Task: estimate the PET-MAD-S 1.6 (machine-learned potential) result for Al<sub>2</sub>Se<sub>5</sub> in I4/m, no. 87 (remark: without LO-TO splitting).
Answer: highest-frequency Γ mode without LO–TO splitting 420 1/cm

Q: What does PBEsol on HSE06 bands with spin–orbit coupling give for ScInCO in R-3m, no. 166 (remark: doubtful)?
A: The mobility of holes in the c direction at 300 K is 0.845 cm² V⁻¹ s⁻¹.

Task: estimate the r2SCAN result for TiNbRu<sub>3</sub>Ga in Amm2, no. 38 (+3% uniaxial strain along [001]).
Answer: volume 15 Å3/atom

Task: estimate the rVV10 result for CuSCO<sub>3</sub>F<sub>3</sub> in R-3, no. 148.
Answer: electron band mass 0.98 mₑ

Task: estimate the rVV10 result for GaBr<sub>2</sub>I in C2/m, no. 12.
Answer: volume 34 Å3/atom

Q: What does MS0 give for MgAuZn<sub>2</sub>Se<sub>4</sub> in I-42m, no. 121 (remark: doubtful: it includes the strain energy of another functional's geometry)?
A: The enthalpy of formation is -0.6 eV/atom.

Task: estimate the r2SCAN result for Ba<sub>2</sub>ScBiO<sub>6</sub> in R-3, no. 148 (-2% biaxial strain in the (0001) plane) (remark: doubtful).
Answer: strain energy per atom 11.20 meV/atom and mean in-plane stress σ<sub>∥</sub> (positive = tensile) -5.931 GPa

Q: What does MS-B86bl give for anosovite-type Ta<sub>3</sub>N<sub>5</sub>?
A: The volume is 13 Å3/atom.
In the lab, it shows a volume of 12.73 Å³/atom (diffraction).